ScZnAlO4 in R3m was studied in SevenNet-l3i5 (machine-learned potential), where its Voigt–Reuss–Hill shear modulus equals 68.06 GPa, its VRH Young's modulus equals 180.7 GPa, its elastic modulus C11 equals 266.0 GPa, its elastic modulus C12 equals 134.2 GPa, its elastic modulus C13 equals 120.0 GPa and its elastic modulus C33 equals 292.4 GPa.
Within vdW-DF, Ru substituting for Co (site 2 of 2) in Co3NiSi8 in Cmmm (1 in 6) is found to have a density of electronic states g(E) within roughly 0.4 eV on either side of the Fermi level of 0.290 states/eV per atom.
Within DFT-r2SCAN, ordered Sn0.3Si0.7 in I-4m2 is found to have a density of electronic states g(E) within roughly 0.4 eV on either side of the Fermi level of 0.111 states/eV per atom.
Within DFT-PBE, Ag substituting for Si (site 2 of 2) in ordered Ge0.25Si0.75O2 in Cmmm (1/6 substitution) (remark: doubtful) is found to have a net μ_spin per cell of 0.499 μ_B and a largest on-site spin moment of 0.175 μ_B.
TaNb3As2Sb2 in Pmm2 was studied in DFT-r2SCAN, where its ΔHf equals -0.42 eV per atom.
Within DFT-r2SCAN, MoSeTe in R3m is found to have a calculated lowest direct bandgap of 1.415 eV.
Within DFT (LDA), a neutral C vacancy (site 3 of 5) in SnSi4C5 in Cm (30-atom cell) (remark: doubtful) is found to have a net μ_spin per cell of 0.312 μ_B and a largest on-site spin moment of 0.050 μ_B.
As measured, SrCl2 (Fm-3m) has a volume of 28.23 Å³/atom (diffraction). Within DFT-r2SCAN, SrCl2 in Pnnm is found to have a mean atomic volume of 33.5 A^3/atom.
the (11-20) ordered Ga0.5Al0.5P surface in P3m1 (film 5.8 angstroms in thickness) was studied in PBE+D3(BJ), where its ionization potential (IP) equals 5.74 eV.
Neutral antisite Li on the Pd sublattice in Li2PdIn in F-43m (32-atom supercell, referenced to the pure elements) was studied in DFT-PBE, where its energy of formation equals 0.99 eV.
A neutral O interstitial defect in ZrCl3 in P63/mcm (24-atom supercell, Zr-rich conditions) was studied in PBE+D3(BJ), where its energy of formation equals -2.87 eV.
Ag substituting for Hg in KHgSb in P-6m2 (1/8 substitution) was studied in PET-OMat-S (machine-learned potential), where its substitution energy equals 0.18 eV.
Within HSE06@PBE, the (11-20) MgCdSSe surface in P3m1 (film 4.2 angstroms in thickness) is found to have a calculated lowest direct bandgap of 3.603 eV.
A free-standing 2D crystal of NbMo2S3Se3 in Cm (2-layer) was studied in DFT (LDA), where its density of electronic states g(E) within roughly 0.2 eV on either side of the Fermi level equals 0.433 states/eV per atom.
Within DFT-PBEsol, ordered TlSe0.5S0.5 in Ima2 is found to have a mean atomic volume of 26.5 A^3/atom.
A neutral S vacancy (next to 3 Cu and 1 Ga) in CuGaS2 in P3m1 (under -4.5% of biaxial strain in the (0001) plane, 36-atom cell) was studied in WC (remark: doubtful: the average over energy may be far from the value at the Fermi level itself, and can even change the other way), where its density of electronic states g(E) within roughly 0.4 eV on either side of the Fermi level equals 0.116 states/eV per atom.
Within DFT (LDA), ordered In0.5Ga0.5Se in P63mc is found to have a mean atomic volume of 25.6 A^3/atom.
the (010) Ca4CTeI2 surface in C2/m (film 6.2 angstroms in thickness) was studied in DFT-PBEsol (remark: doubtful: it includes the strain energy of another functional's geometry), where its γ_surf equals 0.60 J/m^2.
A free-standing 2D crystal of ordered WSe1.5Te0.5 in C2/m (2-layer) was studied in r2SCAN+D3(BJ), where its electron affinity equals 3.98 eV.
PdNi3Si4 in Pm was studied in DFT-r2SCAN, where its density of electronic states g(E) within roughly 0.4 eV on either side of the Fermi level equals 0.279 states/eV per atom.
the (010) Sc3In2GaN6 surface in C2/m (film 14.4 angstroms in thickness) was studied in DFT-PBEsol, where its ionization potential (IP) equals 4.10 eV.
Within DFT-PBEsol, the (010) Sc2GeHfO7 surface in Cm (film 13.2 angstroms in thickness) is found to have an ionization potential (IP) of 6.78 eV.
The (11-20) facet of gray antimony (Sb) (film 10.9 angstroms in thickness) was studied in PBEsol+D3(BJ) (remark: doubtful: it includes the strain energy of another functional's geometry), where its γ_surf equals 0.83 J/m^2.
The neutral Hg vacancy in CdHgZnSe3 in Imm2 (calculated in a cell of 30 atoms) was studied in r2SCAN+rVV10 (remark: doubtful: the moment doesn't fit the electron count, so bands are partly filled on this k-mesh), where its net μ_spin per cell equals 1.249 μ_B and its largest on-site spin moment equals 0.133 μ_B.